Computed values

Calculations on orthorhombic Sb₂S₃ with HSE06 yield a computed widest band gap in the vicinity of the Fermi level of 1.837 eV and a computed energy gap between occupied and unoccupied states of 1.837 eV. Experimentally, Sb2S3 (Pnma) has a band gap of 1.7 eV (orthorhombic stibnite, single crystal, optical absorption). Calculations on the (100) surface of tetragonal CoTi₂ (space group I4/mmm, No. 139) (11.8 Å slab) with PBEsol+SOC yield a surface energy γ of 2.6 J/m². With r²SCAN+D3(BJ)-ATM, we obtain for Cd_Ag in tetragonal Ag₂Pd₉Nb (space group P4/mmm, No. 123) (substituted fraction x = 1/4) a mean density of states in a window of roughly ±0.4 eV centred on EF of 0.751 states/eV per atom. Calculations on the (100) surface of WSi2C3 (space group I-4m2) (4.7 Å film) with r2SCAN yield a VBM depth below vacuum of 5.1 eV. Calculations on fluorite CeO₂ with HSE06 yield a computed widest band gap in the vicinity of the Fermi level of 3.600 eV and a computed energy gap between occupied and unoccupied states of 3.600 eV. As measured, CeO2 (Fm-3m) has a band gap of 3.2 eV (approximate value). Calculations on Zn_Cd in wurtzite CdSe (space group P6₃mc, No. 186) (4.17% Zn doping) with HSE06 yield a unit-cell edge length a of 4.334 Å, a unit-cell edge length c of 7.068 Å, an average of the 4 shortest interatomic distances from the doping site of 2.500 Å and a change in average atomic volume of -0.933 %. With PBEsol+DMFT, we obtain for RuIr3 (space group P63/mmc) a largest paramagnetic-state d-shell local moment at long times of 0.117 μ_B and a maximum equal-time d-shell moment of 1.575 μ_B. With HISS, we obtain for monoclinic Zr₆Hf₁₈N₁₁F (space group Cm, No. 8) a mean density of states in a window of roughly ±0.4 eV centred on EF of 0.405 states/eV per atom. With r²SCAN+SOC, we obtain for the (101) surface of tetragonal Pt₂Hf (space group I4/mmm, No. 139) (12.7 Å slab) a mean density of states in a window of roughly ±0.2 eV centred on EF of 0.435 states/eV per atom. With r2SCAN, we obtain for ScMnGe (space group Pnma) (remark: not the ground state) an average volume per atom of 18 Å³/atom. Calculations on La3Ni7Cu2 (space group C2/m) with r²SCAN+rVV10 yield a heat of formation of -0.3 eV/atom. Calculations on neutral Mg_Cu in orthorhombic CuPdMg₃ (space group Cmcm, No. 63) (30-site supercell, all Δμ = 0 relative to the elemental phases) with r2SCAN yield a defect formation energy of 0.2 eV. Calculations on Ni_Pd (site 1 of 3) in tetragonal Ag₄Pd₅Pt (space group P4/mmm, No. 123) (substituted fraction x = 1/20) with r2SCAN (remark: doubtful: the cells may be in different spin or electronic states, so their differences needn't come from the stated change) yield a mean density of states in a window of roughly ±0.4 eV centred on EF of 0.712 states/eV per atom, a spin polarization near the Fermi level of -15.44 % and a total magnetization of the cell of 3.838 μ_B. With PBEsol, we obtain for neutral V_Hg (site 1 of 2) in rhombohedral Zn₅Hg₂Te₇ (space group R3m, No. 160) (42-site supercell, all Δμ = 0 relative to the elemental phases) (remark: doubtful: it relaxed to a cell whose proportions differ from the given one's by over 8%) a defect formation energy of 1.1 eV. With HSE06, we obtain for a vanadium-for-Nb substitution in trigonal NbTaC (space group P3m1, No. 156) (16.7% V doping) a mean density of states in a window of roughly ±0.4 eV centred on EF of 0.236 states/eV per atom. Calculations on neutral V_C (site 2 of 5) in trigonal MoW₃NbC₅ (space group P3m1, No. 156) (40-site supercell, all Δμ = 0 relative to the elemental phases) with HSE06 (remark: doubtful: it includes the strain energy of another functional's geometry) yield a defect formation energy of 2.5 eV. With r2SCAN, we obtain for As substituting for Se (site 3 of 3) in a sheet of In4Se3S (1 in 12) a substitution energy E_sub of 1.9 eV. With PBEsol, we obtain for Ni_Fe in tetragonal Ir₅Fe (space group P4/mmm, No. 123) (substituted fraction x = 1/8) a substitution energy E_sub of 0.1 eV. With PBEsol, we obtain for the (100) surface of orthorhombic NiHfGe₂ (space group Pmn2₁, No. 31) (7.8 Å slab) an E_vac − EF of 4.3 eV. With PBEsol, we obtain for LiAgCuTaTe4 (space group P222) a shear sound speed (polycrystalline) of 1.143 km s⁻¹ and a Debye temperature from elastic constants of 122.7 K. With PBEsol, we obtain for the (010) surface of monoclinic Cd₅MgTe₆ (space group Cm, No. 8) (20.6 Å slab) a VBM depth below vacuum of 5.4 eV. With PBEsol, we obtain for tetragonal In₂ZnGeN₄ (space group I4̄2m, No. 121) a computed band gap of 0.4 eV. With r2SCAN, we obtain for monoclinic Sc₂GeTe₄ (space group C2/m, No. 12) a unit-cell edge length a of 15.53 Å, a lattice parameter b of 4.164 Å and a unit-cell edge length c of 7.248 Å. With BEEF-vdW, we obtain for the (001) surface of monoclinic Sn₄Cu₂Ni (space group C2/m, No. 12) (10.3 Å slab) an E_vac − EF of 4.4 eV.